First-principles data

Formula  Symmetry  System  Functional  Remark  Result  measured
tetragonal MgHg4Te5  I-4m2  -  r2SCAN  without scattering by electrons  lattice thermal conductivity along a at 300 K by the Boltzmann equation in r2SCAN 0.79 W/(m K); lattice thermal conductivity along b at 300 K by the Boltzmann equation in r2SCAN 0.79 W/(m K); lattice thermal conductivity along c at 300 K by the Boltzmann equation in r2SCAN 0.60 W/(m K); mean lattice thermal conductivity with one isotope of each element at 300 K by the Boltzmann equation in r2SCAN 0.73 W/(m K); lattice thermal conductivity in its best direction at 300 K by the Boltzmann equation in r2SCAN 0.79 W/(m K)  -
hexagonal Mn3Ge  P63/mmc  -  r2SCAN  -  net magnetic moment 0.7 μB/atom  Mn3Ge (D0_22, I4/mmm): saturation moment per atom 0.23 μB (298 K, composition Mn3.4Ge)
trigonal ZnSnN2  P3m1  -  r2SCAN  -  formation energy 0.1 eV/atom  -
LiYCu2Ge2  P-3m1  -  r2SCAN  -  density 6.27 g/cm³; energy above competing phases 23 meV/atom; cohesive energy 4.06 eV/atom; states at Fermi level 0.36 per eV per atom  -
tetragonal Ti4NbCo5(110) surface  P4/mmm  -  r2SCAN  -  work function 4.2 eV  -
monoclinic MgAg3Al  P21/c  -  r2SCAN  -  net magnetic moment 0.0 μB/atom  -
cubic CuZr4S8  F-43m  -  r2SCAN, from the optical spectrum  -  plasma energy of the free electrons 2.38 eV  -
tetragonal MgHgTe2  I-42d  temperature: 300  HSE06  -  lattice thermal conductivity in its best direction at 300 K by the Boltzmann equation in HSE06 1.20 W/(m K); mean lattice thermal conductivity with one isotope of each element at 300 K by the Boltzmann equation in HSE06 1.20 W/(m K); share of the heat-carrying phonons' scattering that is by four-phonon collisions at 300 K by the Boltzmann equation in HSE06 25.5 %; free path beyond which half of the heat is carried at 300 K by the Boltzmann equation in HSE06 95.4 nm; lattice thermal conductivity along a at 300 K by the Boltzmann equation in HSE06 1.19 W/(m K); lattice thermal conductivity along b at 300 K by the Boltzmann equation in HSE06 1.19 W/(m K)  -
tetragonal Ba8Zr3Sb4O24  I4/mmm  -  r2SCAN  -  bulk modulus 138 GPa  -
pyrochlore Y2Hf2O7  Fd-3m  -  HSE06  -  computed least direct gap 4.77 eV  -
orthorhombic Sc7Si2Te2(001) surface  Imm2  -  r2SCAN  -  surface energy 1.0 J/m2  -
orthorhombic VNiAs  Pnma  -  r2SCAN+rVV10  -  bulk modulus 158 GPa  -
rhombohedral Ca2Rh3Au  R-3m  -  r2SCAN  -  volume 18 Å³/atom  -
trigonal MnHfCl6  P-31c  -  r2SCAN+U+rVV10  -  volume 25 Å³/atom  -
dolomite-type SrSn(BO3)2  -  temperature: 300, mass of: Sn, mass: 91.2  Boltzmann equation in r2SCAN, with Sn's mass set to 91.2  -  share of the lattice thermal conductivity that is tunnelling between modes at 300 K by the Boltzmann equation in r2SCAN, with one element's mass changed 3.06 %; share of the heat-carrying phonons' scattering that is by four-phonon collisions at 300 K by the Boltzmann equation in r2SCAN, with one element's mass changed 7.1 %; free path beyond which half of the heat is carried at 300 K by the Boltzmann equation in r2SCAN, with one element's mass changed 40.3 nm; lattice thermal conductivity along a at 300 K by the Boltzmann equation in r2SCAN, with one element's mass changed 8.85 W/(m K); lattice thermal conductivity along b at 300 K by the Boltzmann equation in r2SCAN, with one element's mass changed 8.85 W/(m K); lattice thermal conductivity along c at 300 K by the Boltzmann equation in r2SCAN, with one element's mass changed 5.50 W/(m K)  -
tetragonal Lu2TeO6  P42/mnm  -  HSE06  -  lattice thermal conductivity in its best direction at 300 K by the Boltzmann equation in HSE06 14.87 W/(m K)  -
3R-TaS2  R3m  -  vdW-DF-cx  -  density 7.14 g/cm³; energy above competing phases 0 meV/atom; states at Fermi level 0.78 per eV per atom  TaS2 (hexagonal): density 6.86 g/cm³ (298 K)
orthorhombic MgCd2Se3  Cmc21  -  r2SCAN+rVV10  -  volume 28 Å³/atom  -
δ-GaSe  P63mc  -  r2SCAN, of the electrons alone, at long wavelengths  -  birefringence 0.352; refractive index 2.600  GaSe (phase not stated): size of the birefringence 0.376 (at 10600 nm), refractive index 2.75 (single crystal, at 1547 nm)
Ba3Ca2Si2N6  C2/c  (11-1) surface  r2SCAN  -  ionization energy 1.9 eV  -
rhombohedral Y2PdSb2  R3m  -  r2SCAN  -  density 6.60 g/cm³; energy above competing phases 39 meV/atom; cohesive energy 4.75 eV/atom; states at Fermi level 0.12 per eV per atom  -
cubic double perovskite Sr2AlNbO6  -  -  r2SCAN+rVV10  -  volume 12 Å³/atom  -
orthorhombic LiMgVO4  Cmcm  -  r2SCAN+rVV10  -  net magnetic moment 0.0 μB/atom  -
tetragonal Hf4ZrN5  I4/m  -  r2SCAN  -  spread of the superconducting gap over the Fermi surface in r2SCAN 50 %; coherence length without defects in r2SCAN 64 nm; London penetration depth without defects in r2SCAN 33 nm; product of λ and the phonons' mean square energy in r2SCAN 1122 meV²; logarithmic mean energy of the phonons that couple 24.0 meV  -
orthorhombic ZrPdSb  Pnma  -  PBEsol  -  volume 19 Å³/atom  volume 19.17 Å³/atom (diffraction)
tetragonal CaCu2O4  I41/a  -  strained cells' levels (r2SCAN, without spin-orbit coupling)  -  electrons' deformation potential 1.4 eV  -
orthorhombic CaSnO3  Pnma  -  Meep, on r2SCAN with the gap of HSE06  -  wire-grid extinction ratio at 193 nm 10.4 dB; wire-grid transmittance at 193 nm 54 %  -
hexagonal Al2TeSe  P-6m2  -  r2SCAN+rVV10  -  shear modulus 17 GPa; Young's modulus 43 GPa  -
CuGa5S8  P-42m  -  Boltzmann equation in r2SCAN  -  ratio of the best direction's lattice thermal conductivity to the worst's at 300 K by the Boltzmann equation in r2SCAN 1.44; lattice thermal conductivity in its worst direction at 300 K by the Boltzmann equation in r2SCAN 7.35 W/(m K); mean width of the phonons, as a share of their frequency, in r2SCAN at 300 K 1.0 %; mean lattice thermal conductivity at 300 K by the Boltzmann equation in r2SCAN 9.50 W/(m K)  -
tetragonal WNi6Al  P4/mmm  -  r2SCAN  -  mean linear thermal expansion at 300 K in the full quasi-harmonic approximation by r2SCAN 10.1 10⁻⁶/K; share of the positive part of the expansion at 300 K that modes with a negative Grüneisen parameter cancel, by r2SCAN 0.00 %  -
cubic CuAl5Se8  F-43m  -  r2SCAN  -  lattice thermal conductivity in its best direction at 300 K by the Boltzmann equation in r2SCAN 5.62 W/(m K)  -
tetragonal CaNi4In6  I-42m  -  linear response in r2SCAN  -  electron-phonon coupling λ 0.30  -